Simulation summary

t-HfO2(100) slab, 3.6 Å thick by r²SCAN -> nearest-neighbor distance averaged over all atoms 1.982 Å, film thickness (nucleus to nucleus) 1.874 Å, closest atom–atom distance 1.982 Å
BaCd11 (#141), In substituting for Cd (In_Cd) (site 2 of 3), substitution level 1/22 by vdW-DF-cx -> near-Fermi-level density of states (DOS, window half-width ≈ 0.4 eV) 0.328 states/eV per atom
HfTiSi4 (C2/m), (001) surface, 19.2 Å film by r²SCAN -> WF 4.75 eV
Na2ZnHfO4 (#12), La substituting for Hf (La_Hf), with 16.7% lanthanum by PBEsol (remark: doubtful) -> total spin magnetic moment of the cell 0.324 μ_B, largest local magnetic moment (spin contribution) 0.049 μ_B
W3MoS6Se2 (#8), 2D sheet, 1-layer by PBE+D3(BJ) -> nearest-neighbor distance averaged over all atoms 2.426 Å, distance between the outermost atomic planes 3.306 Å, unit cell dimension a 6.378 Å, cell parameter along the b axis 11.03 Å
CaZn5 (#191) by MS2 (remark: doubtful) -> near-Fermi-level density of states (DOS, window half-width ≈ 0.4 eV) 0.330 states/eV per atom
GeSi3 (Pmma) by LDA -> calculated largest spacing between adjacent energy levels near the Fermi level 0.368 eV, calculated electronic gap between occupied and empty levels 0.368 eV
Na2Au2PbGe (Cm), (010) surface, 9.3 Å film by LDA -> near-Fermi-level density of states (DOS, window half-width ≈ 0.2 eV) 0.346 states/eV per atom
ZrTiO4 (Pc), (010) surface, 5.0 Å film by PBEsol -> ionization potential 7.70 eV
Pb2TeS(110) slab (#123), 6.3 Å thick by PBE -> electron affinity (EA) 3.53 eV
Ge2Si5C(100) slab (#82), 13.2 Å thick by SCAN -> ionization potential 5.04 eV
MnFe6 (C2/m) by PBE -> closest atom–atom distance 2.448 Å
BaSrRuO4 (I4mm) by PBEsol -> near-Fermi-level density of states (DOS, window half-width ≈ 0.2 eV) 0.521 states/eV per atom
half-Heusler VFeSb, neutral Fe vacancy (Vac_Fe), simulation box of 24 atoms by PBEsol -> avg. 1NN radial relaxation around the defect (+ outward, − inward) -0.039 Å, greatest distance moved by any host atom 0.156 Å
Pb3Cd2Te5 (#12), In substituting for Cd (In_Cd), with 25% indium by PBEsol -> unit cell dimension a 14.72 Å, cell parameter along the b axis 4.416 Å, cell parameter along the c axis 10.92 Å, average nearest-neighbor distance at the 6-coordinate dopant site 3.089 Å, ΔV/V (per-atom volumes) 0.733 %
InGaPAs(11-20) slab (#156), 4.1 Å thick by PBE+D4 -> electron affinity (EA) 3.75 eV
HfN(10-10) slab (#194), 5.4 Å thick by PBEsol -> surface energy σ 2.32 J/m²
Nb2W3Mo2(100) slab (#12), 9.9 Å thick by r²SCAN (remark: doubtful: it includes the strain energy of another functional's geometry) -> surface energy σ 3.27 J/m²
PtPdSe2TeS, 2D sheet by PET-OMAD-S (machine-learned potential) -> E_mix (reference: PtPdSe2S2 and PtPdSe2Te2 sheets of the same type) 9.815 meV atom⁻¹
CuO (#131) by PBEsol -> formation energy per atom -0.65 eV/atom [expt.: CuO (tenorite, C2/c): formation enthalpy -157.3 kJ/mol (298 K)]
Pd2GeSi(010) slab (#31), 11.6 Å thick by PBE -> surface energy σ 1.22 J/m²
KAuS (Cmcm) by WC -> average volume per atom 26.4 Å3/atom [expt.: volume 26.89 Å³/atom (diffraction)]
Sn2S3Se(110) slab (#44), 15.7 Å thick by PBE+D3(BJ) -> calculated Eg^dir 0.580 eV
IrPtCu2Al8 (#89) by PBEsol -> average volume per atom 15.1 Å3/atom